Computed values

Ga$_{2}$NP [P$\bar{3}$m1, #164], under 1.5 GPa by DFT-r2SCAN → near-Fermi-level density of states (DOS, window half-width ≈ 0.2 eV) 0.257 states/eV per atom
Nowotny–Juza lithium zinc phosphide, biaxial ε$_{∥}$ = -2%, (001) plane by GW (G0W0 from PBE) → calculated minimum direct band gap 2.334 eV
Ga3P2As [P3m1] by GLLB-SC → calculated minimum direct band gap 2.151 eV
BaHfZn$_{2}$ [P4/mmm, #123], +2% strain along the [110] axis, no transverse cell relaxation by DFT-PBEsol → minimum optical phonon frequency ω$_{min}$ at the Γ point (imaginary modes negative) 61.46 cm⁻¹
ordered Mg$_{0.25}$Zn$_{0.75}$O [P3m1, #156], biaxial ε$_{∥}$ = -2%, (0001) plane by GW (G0W0 from PBEsol) → calculated electronic band gap 2.5 eV; vs experiment: Mg0.25Zn0.75O (alloy, P63mc): band gap 3.83 eV (film, optical absorption)
ordered IrGe$_{0.5}$Si$_{0.5}$ [Pmn2$_{1}$, #31] by PET-OMat-S (machine-learned potential) (remark: without LO-TO splitting) → ω$_{max}$(Γ) 383 cm⁻¹
MnFePd$_{3}$Ni$_{3}$ [P$\bar{4}$m2, #115], biaxial ε$_{∥}$ = +1%, (001) plane by DFT-PBEsol → cell volume per atom 13 Å³ per atom
CaAgNiP$_{2}$ [I$\bar{4}$m2, #119] by DFT-PBEsol → formation energy from the elements -0.6 eV per atom
Ga2Al3P4As [Imm2] by DFT-PBEsol → hole effective mass m$_{h}$* harmonically averaged over directions 0.266 mₑ
FeBr$_{2}$ (iron(II) bromide), 2D sheet by DFT-PBE → spin polarisation in the vicinity of the Fermi level -100 %, maximum spin magnetic moment on a single atom 3.484 Bohr magnetons
RbH$_{8}$GaN$_{4}$ [P4/n, #85] by DFT-PBE → calculated minimum direct band gap 3.330 eV
Ga$_{2}$CS [P3m1, #156], (10$\bar{1}$0) biaxial strain, ε$_{∥}$ = +3.6%, ε$_{⊥}$ = 0 by DFT-PBEsol (remark: without LO-TO splitting) → ω$_{max}$(Γ) 604 cm⁻¹
Ta2W2S7Se [P3m1] by PBE+D3(BJ) → cell volume per atom 18 Å³ per atom
Ba$_{2}$SrTi$_{3}$O$_{9}$ [Amm2, #38] by PW91 (remark: doubtful: it includes the strain energy of another functional's geometry) → formation energy from the elements -3.1 eV per atom
PbMnO3 [P63/mmc] by DFT (LDA) → cell volume per atom 12 Å³ per atom
AuNiO$_{2}$ [P6$_{3}$/mmc, #194], +3% strain along the [1$\bar{1}$00] axis, no transverse cell relaxation by MACE-MPA-0 (machine-learned potential) → strain energy per atom 5.248 meV per atom, uniaxial normal stress (compression negative) 4.605 GPa
Ca$_{2}$TiRuO$_{6}$ [Pmm2, #25] by revTPSS (remark: doubtful: it includes the strain energy of another functional's geometry) → formation energy from the elements -2.4 eV per atom
PtTe$_{2}$ (platinum ditelluride), 2D sheet by DFT-r2SCAN → calculated electronic band gap 0.8 eV
tetragonal tin monoxide, biaxial ε$_{∥}$ = +3.6%, (001) plane by r2SCAN+rVV10 → cell volume per atom 18 Å³ per atom; vs experiment: unstrained SnO (P4/nmm): volume 17.46 Å³/atom (diffraction)
ordered TlGaS$_{0.5}$Se$_{1.5}$ [P3m1, #156], under 1.5 GPa by DFT (LDA) → calculated electronic band gap 0.0 eV
AlCNi3 [Pm-3m] by DFT (LDA) → minimum optical phonon frequency ω$_{min}$ at the Γ point (imaginary modes negative) 105.2 cm⁻¹
InBP$_{2}$ [P3m1, #156] by DFT-PBE → near-Fermi-level density of states (DOS, window half-width ≈ 0.4 eV) 0.099 states/eV per atom
AlSb (aluminum antimonide), [001] axis strained uniaxially by -1.5% by GW (G0W0 from PBE) → calculated electronic band gap 1.5 eV; vs experiment: unstrained AlSb (cubic, F-43m): band gap 1.62 eV (298 K)
Al$_{2}$InGa$_{3}$As$_{6}$ [P31m, #157], biaxial ε$_{∥}$ = +1.6%, (0001) plane by DFT-r2SCAN → minimum optical phonon frequency ω$_{min}$ at the Γ point (imaginary modes negative) 59.60 cm⁻¹